When the (100) face of PtNb (Pmma) (11.5 Å film) is calculated with PET-OMat-S (machine-learned potential), the surface energy is 1.90 J/m2.

When a neutral Sb vacancy in AuInSb (F-43m) (48-atom cell, from the pure elements) is calculated with r2SCAN+D3(BJ)-ATM+SOC (remark: doubtful), the formation energy is -0.49 eV.

When N(O) (site 4 of 4) in VTi3O8 (P2/m) (1 in 32) is calculated with r2SCAN+D3(BJ) (remark: doubtful: it includes the strain energy of another functional's geometry), the substitution energy is 4.08 eV.

We ran r2SCAN+D3(BJ) on a 2D form of BiSbS3 (C2/m) (1 layer) and found that its theoretical band gap is 1.64 eV.

When the (11-20) face of CoIr3Ru3 (R3m) (6.7 Å film) is calculated with DFT-PBEsol, the density of states within about 0.2 eV of the Fermi level is 1.336 states/eV per atom, the spin polarisation near the Fermi level is -6.39 % and the largest spin moment on one atom is 1.789 μB.

Experiment gives BaNb2O6 (C2221) a band gap of 3.77 eV (powder, diffuse reflectance). We ran AM05 on barium metaniobate (C2/m) and found that its theoretical widest gap near the Fermi level is 3.473 eV and its theoretical gap between filled and empty levels is 3.473 eV.

When Mo0.5W0.5Se2 (monolayer, P63/mmc) is measured, the optical gap is 1.65 eV (monolayer, 12 K, photoluminescence). We ran hybrid DFT (HSE06) on P substituting for Se (site 4 of 4) in WMoSe4 (R3m) (1 in 16) and found that its theoretical widest gap near the Fermi level is 0.818 eV and its theoretical gap between filled and empty levels is 0.000 eV.

We ran DFT (r2SCAN) on Ti6WIr5 (Cmmm) and found that its lattice constant a is 4.303 Å, its lattice constant b is 12.92 Å and its lattice constant c is 6.454 Å.

We ran DFT-PBEsol on the (100) face of Ba4SbTe2Br (I4/mmm) (6.9 Å film) and found that its surface energy is 0.29 J/m2.

We ran DFT (LDA) on Cr5KSe8 (C2/m) and found that its largest spin moment on one atom is 3.346 μB.

When RhAsP (P2_1/c) is calculated with SCAN+rVV10 (remark: doubtful), the electron effective mass is 1.72 m_e.

We ran hybrid DFT (HSE06) on Ba4MgIn (P4/mmm) (remark: doubtful: it includes the strain energy of another functional's geometry) and found that its formation energy is -0.21 eV/atom.

When the (001) face of SnZnCa (Pnma) (4.0 Å film) is calculated with r2SCAN+SOC, the ionization potential is 2.89 eV.

When neutral V(Fe) in Co5Fe2Si (Pbam) (32-atom cell) is calculated with DFT-PBEsol, the density of states within about 0.4 eV of the Fermi level is 1.014 states/eV per atom, the spin polarisation near the Fermi level is -19.48 %, the net spin moment of the cell is 39.62 μB and the largest spin moment on one atom is 2.568 μB.

We ran hybrid DFT (HSE06) on the (110) face of ordered Ta2W0.5Mo2.5 (P4/mmm) (4.5 Å film) and found that its theoretical band gap is 0.00 eV.

We ran v2-sregTM on Ag substituting for Cu in Mg4AuCu (I422) (1 in 4) and found that its density of states within about 0.4 eV of the Fermi level is 0.356 states/eV per atom.

We ran OFR2 on CuGaTe2 (P3m1) and found that its density of states within about 0.2 eV of the Fermi level is 0.229 states/eV per atom and its mean Fermi velocity is 3.036 10⁵ m/s.

We ran hybrid DFT (HSE06) on AuLa4Br5 (C2/m) (remark: doubtful: it includes the strain energy of another functional's geometry) and found that its formation energy is -1.71 eV/atom.

When MoNbSe3Te (Pmn2_1) is calculated with DFT (LDA) (remark: doubtful: it includes the strain energy of another functional's geometry), the formation energy is -0.66 eV/atom.

When Hf(Sr) in RhRuSrP2 (I-4m2) (1 in 5) is calculated with DFT (r2SCAN) (remark: doubtful: the cell's symmetry or starting geometry may have kept it from a lower structure), the density of states within about 0.4 eV of the Fermi level is 0.450 states/eV per atom.

When Ir4Mo11La (P1) (far pair) is calculated with MACE-MPA-0 (machine-learned potential) (remark: doubtful: the cells may differ in a second way, such as a distortion that only some of them made, so their differences needn't come from the stated change), the interaction energy of the pair (negative for attraction) is -0.345 eV.

When a (100)-oriented slab of GaAgSc (about 9 Å thick ({11-20} on the underlying hexagonal axes), with Pd for the outermost Ag) is calculated with DFT-PBEsol, the mean distance to the nearest neighbour is 2.641 Å, the height between the outermost atoms is 6.922 Å and the distance from a replaced site to the nearest atom of the rest of the film is 2.470 Å.

When the (110) face of FeRuP4 (P2/m) (4.9 Å film) is calculated with HISS (remark: doubtful: it includes the strain energy of another functional's geometry), the surface energy is 1.22 J/m2.

When the (110) face of Mo2Ta3 (I4/mmm) (4.5 Å film) is calculated with N12 (remark: doubtful), the density of states within about 0.2 eV of the Fermi level is 1.196 states/eV per atom.

When a neutral B vacancy in a sheet of BSe (36-atom cell) is calculated with WC (remark: doubtful), the work function is 5.15 eV.

We ran hybrid DFT (HSE06) on neutral V(Sr) in RuSrP (P4/nmm) (24-atom cell, from the pure elements) (remark: doubtful: it includes the strain energy of another functional's geometry) and found that its formation energy is 2.23 eV.

We ran DFT (r2SCAN) on W substituting for Nb (site 1 of 2) in NbMo3N4 (P3m1) (25% W) and found that its density of states within about 0.4 eV of the Fermi level is 0.353 states/eV per atom.

We ran hybrid DFT (HSE06) on Hg4ZnMgSe6 (Cm) and found that its theoretical band gap is 0.76 eV.

When NbNi4Ag (F-43m) is calculated with DFT (r2SCAN), the formation energy is -0.12 eV/atom.

When neutral Li(i) in Cd3AgPS6 (Cc) (44-atom cell, from the pure elements) is calculated with PET-OMat-S (machine-learned potential), the formation energy is -1.42 eV.

When the (001) face of W2Nb2TaSi10 (Fmmm) (11.4 Å film) is calculated with DFT-PBEsol, the work function is 4.48 eV.

We ran DFT (r2SCAN) on Mg(Ge) in orthorhombic perovskite zinc metagermanate (1 in 8) and found that its net spin moment of the cell is 2 μB and its largest spin moment on one atom is 0.170 μB.